First-principles data

When NiSi (Pnma) is measured, the volume is 12.15 Å³/atom (diffraction). When nickel monosilicide [Fm-3m] is calculated with LDA, the volume is 12 Å³/atom.
Experiment gives TaNi3 (I4/mmm) a volume of 12.26 Å³/atom (diffraction). We ran PBEsol on D022 TaNi3 [I4/mmm] and found that its volume is 12 Å³/atom.
We ran PBE on N3Ti2Zr [Immm] and found that its volume is 11 Å³/atom.
We ran PBEsol on AlCu2Ir [R3m] (under an applied pressure of 2.5 GPa) and found that its volume is 13 Å³/atom.
When hafnium zirconate [P2_1/c] is calculated with LDA, the volume is 12 Å³/atom.
When Ni2SiGe [Pmc21] (-0.75% uniaxial strain along [010]) is calculated with PBE, the volume is 13 Å³/atom.
When GeSi [Cm] is calculated with Tersoff (force field), the volume is 21 Å³/atom.
When MgIn2H8 [P-3m1] is calculated with rev-vdW-DF2, the volume is 15 Å³/atom.
We ran LDA on ClPZn2 [P3m1] (biaxial ε∥ = -3.6%, (0001) plane) and found that its volume is 20 Å³/atom.
We ran SevenNet-l3i5 (machine-learned potential) on Ba2MoO6Zr [Fm-3m] (uniaxially strained by -2.4% along [111]) and found that its volume is 15 Å³/atom.
When F5Mo2 [C2/c] is calculated with PET-OMat-S (machine-learned potential) (remark: not the ground state), the volume is 17 Å³/atom.
When As2CoNi [P-3m1] (uniaxially strained by -1.6% along [11-20]) is calculated with PET-MAD-S 1.6 (machine-learned potential), the volume is 14 Å³/atom.
We ran PET-OMat-S (machine-learned potential) on Pt3Ni3Ge2Si [Pm] and found that its volume is 14 Å³/atom.
When CoPd2Pt [Cm] is calculated with EAM (force field), the volume is 14 Å³/atom.
When Al2C3Ti5 [R-3m] (biaxial ε∥ = -0.5%, (10-10) plane) is calculated with PET-MAD-S 1.6 (machine-learned potential), the volume is 13 Å³/atom.
We ran PBEsol on CdIn5Li6 [P3m1] and found that its volume is 19 Å³/atom.
When AlAs6Ga6Sb [Cm] is calculated with LDA, the volume is 23 Å³/atom.
In experiments on LaFeO3 (Pnma), the volume is 12.11 Å³/atom (diffraction). When LaFeO3 [R3m] is calculated with PBE, the volume is 12 Å³/atom.
When lithium nitrate [R-3c] (uniaxially strained by +0.75% along [11-20]) is calculated with PBEsol, the volume is 9 Å³/atom.
When Be10ZnCdO12 [P1] (+3% biaxial strain in the (010) plane) is calculated with MACE-MPA-0 (machine-learned potential), the volume is 8 Å³/atom.
When Hg3ZnTe4 [P-4m2] is calculated with Stillinger-Weber (force field), the volume is 32 Å³/atom.
When CoNi4Si10 [R-3m] (uniaxially strained by -1% along [0001]) is calculated with GFN1-xTB (tight binding), the volume is 15 Å³/atom.
As measured, Cu (Fm-3m) has a volume of 11.60 Å³/atom (diffraction). We ran PBEsol on 4H-copper [P6_3/mmc] and found that its volume is 11 Å³/atom.
We ran r²SCAN on scandium orthoniobate [P-4m2] and found that its volume is 11 Å³/atom.